DFT results

[r2SCAN+D3(BJ)] beta-PtO₂ (Pnnm, #58): formation energy = -0.64 eV/atom; vs measured: PtO2 (phase not stated): formation enthalpy -133.3 kJ/mol
[SevenNet-l3i5 (machine-learned potential)] CuCaBaO₃ (C2/m, #12): formation energy = -2.04 eV/atom
[r2SCAN+rVV10] CoTaTe₂ (P2₁/c, #14), atomically thin sheet, 1 layer thick (remark: doubtful: it includes the strain energy of another functional's geometry): formation energy = -0.23 eV/atom
[r2SCAN meta-GGA] TiTa₃Nb₂Hf₂C₈ (P1, #1): formation energy = -0.90 eV/atom
[r2SCAN meta-GGA] SnSc₆Mg (P-6m2, #187): formation energy = -0.24 eV/atom
[r2SCAN meta-GGA] Ti3Mo (Imma) (remark: doubtful: it includes the strain energy of another functional's geometry): formation energy = 0.03 eV/atom
[HSE06 hybrid DFT] NaCl-type ThN (remark: doubtful: it includes the strain energy of another functional's geometry): formation energy = -1.63 eV/atom; vs measured: formation enthalpy -391.2 kJ/mol (298.15 K, National Bureau of Standards selected value)
[HSE06 hybrid DFT] ZnHgMgTe₃ (Cm, #8): formation energy = -0.64 eV/atom
[HSE06 hybrid DFT] La6ZnIn5 (Cmmm) (remark: doubtful: it includes the strain energy of another functional's geometry): formation energy = -0.59 eV/atom
[r2SCAN meta-GGA] BaSr2Nb2O8 (R3m): formation energy = -3.18 eV/atom
[DFT-LDA] Cd₄SeSTe₂ (I-4, #82) (remark: doubtful: it includes the strain energy of another functional's geometry): formation energy = -0.45 eV/atom
[r2SCAN+SOC] AuCu₂Pt₂Ba (Cccm, #66): formation energy = -0.36 eV/atom
[HSE06 hybrid DFT] MnGeS₄ (C2/m, #12) (remark: doubtful: it includes the strain energy of another functional's geometry): formation energy = -0.39 eV/atom
[HSE06 hybrid DFT] Zn₅Cd₃Se₄Te₄ (R3m, #160) (remark: doubtful: it includes the strain energy of another functional's geometry): formation energy = -0.67 eV/atom
[PET-MAD-S 1.6 (machine-learned potential)] Al₂Mo (Cmcm, #63): formation energy = -0.31 eV/atom
[N12] RbCuO2 (C2/c) (remark: doubtful: it includes the strain energy of another functional's geometry): formation energy = -0.88 eV/atom
[WC] AlMo₂Ti (F-43m, #216) (remark: doubtful: it includes the strain energy of another functional's geometry): formation energy = -0.19 eV/atom
[SevenNet-0 (machine-learned potential)] Ta₄Se₅S₃ (Cm, #8) (remark: doubtful: it includes the strain energy of another functional's geometry): formation energy = -0.89 eV/atom
[rVV10] Hf₃S₂SeTe₃ (Cm, #8), atomically thin sheet, 1 layer thick: formation energy = -1.04 eV/atom
[r2SCAN+rVV10] Pb₂CdBa₃Sr₂Te₈ (C2/m, #12) (remark: doubtful: it includes the strain energy of another functional's geometry): formation energy = -1.41 eV/atom
[r2SCAN meta-GGA] Al₆Cu₃Mn (P3m1, #156): formation energy = -0.21 eV/atom
[HSE06 hybrid DFT] Rb2Cu2Mn2TeS3 (C2) (remark: not the ground state): formation energy = -0.95 eV/atom
[DFT (PBEsol)] Hg₃AgAu₃Mg₂ (Cm, #8): formation energy = -0.24 eV/atom
[HSE06 hybrid DFT] Pb₇Se₆Te (C2/m, #12): formation energy = -0.58 eV/atom